First-principles data

[DFT-LDA] ordered Hg0.4Zn0.6O in R3m: volume = 13.2 Å³/atom
[PET-OMAD-S (machine-learned potential)] Zn4GeSi3N8 in P-4, biaxially strained by +1.6% in the (110) plane: volume = 10.7 Å³/atom
[DFT (PBE)] Mg3HgS3Se in Pm: volume = 25.0 Å³/atom
[DFT (PBEsol)] Pb2SnSeTe2 in Cm, -1.5% biaxial strain in the (100) plane: volume = 30.5 Å³/atom
[DFT (PBE)] TaMoRu3Co3 in Pm: volume = 13.2 Å³/atom
[r2SCAN meta-GGA] 2H-copper aluminum oxide, biaxially strained by -3.6% in the (0001) plane: volume = 9.3 Å³/atom [measured: unstrained CuAlO2 (P63/mmc): volume 9.99 Å³/atom (diffraction)]
[r2SCAN meta-GGA] ZrTi3S8 in C222, -1% biaxial strain in the (001) plane: volume = 20.8 Å³/atom
[PET-OMat-S (machine-learned potential)] CaMgTa2N4 in I-4m2, -1.5% biaxial strain in the (001) plane: volume = 10.9 Å³/atom
[PET-OMat-S (machine-learned potential)] ordered Mg0.25Zn0.75O in P3m1, biaxially strained by +2.4% in the (11-20) plane: volume = 12.7 Å³/atom
[PET-MAD-S 1.6 (machine-learned potential)] cubic perovskite calcium hafnate: volume = 13.6 Å³/atom
[r2SCAN meta-GGA] PbGe in F-43m, +2.25% biaxial strain in the (110) plane: volume = 33.2 Å³/atom
[GFN1-xTB (tight binding)] wurtzite BeSe in P63mc, +1.5% biaxial strain in the (0001) plane: volume = 17.5 Å³/atom
[DFT-LDA] YSc3AlN5 in R3m: volume = 10.9 Å³/atom
[MACE-MPA-0 (machine-learned potential)] CuAl in Pm-3m: volume = 13.2 Å³/atom [measured: CuAl (C2/m): volume 14.03 Å³/atom (diffraction)]
[r2SCAN meta-GGA] KCdBi in P4/nmm: volume = 34.0 Å³/atom
[GFN1-xTB (tight binding)] hexagonal close-packed palladium: volume = 15.9 Å³/atom [measured: Pd (Fm-3m): volume 14.75 Å³/atom (diffraction)]